When AlB5N4P2 in Amm2 is calculated with PBE+D3(BJ), the ΔHf is -0.38 eV per atom.
When TaNbCN in P4/mmm (+4.5% uniaxial strain along [001]) is calculated with r2SCAN, the density of electronic states g(E) within roughly 0.2 eV on either side of the Fermi level is 0.382 states/eV per atom, the avg. Fermi velocity vF is 8.430 10⁵ m/s, the total energy per atom referenced to zero strain is 36.62 meV/atom and the uniaxial stress σ (positive in tension) is 22.47 GPa.
When AuAg2In in P3m1 ((11-20) in-plane biaxial strain of +1.2%) is calculated with PBE, the calculated band gap Eg is 0.00 eV.
We ran PET-OMAD-S (machine-learned potential) on SiC in P6_3/mmc and found that its elastic stiffness constant C44 is 88.18 GPa.
When wurtzite AlSb ((0001) in-plane biaxial strain of +2.4%) is calculated with HSE06@PBE, the calculated minimum direct band gap is 1.066 eV. In experiments on unstrained AlSb (F-43m), the smallest direct gap is 2.39 eV (extrapolated to 0 K).
When LaRuSi in P4/nmm ((001) in-plane biaxial strain of -1.5%) is calculated with SevenNet-0 (machine-learned potential), the lowest q = 0 optical phonon frequency ν_opt (minus sign if imaginary) is 63.53 cm-1.
When BaPbHf2O6 in P4/mmm (-2.4% equibiaxial strain in (001), other strain components zero) is calculated with PBEsol, the electron effective mass m* is 0.63 m_e.
When ordered Si0.5Ge0.5 in P3m1 (shear strain of +0.75% between the [1-100] and [0001] directions) is calculated with PET-OMAD-S (machine-learned potential), the total energy per atom referenced to zero strain is 0.163 meV/atom and the shearing stress (τ) is 0.315 GPa.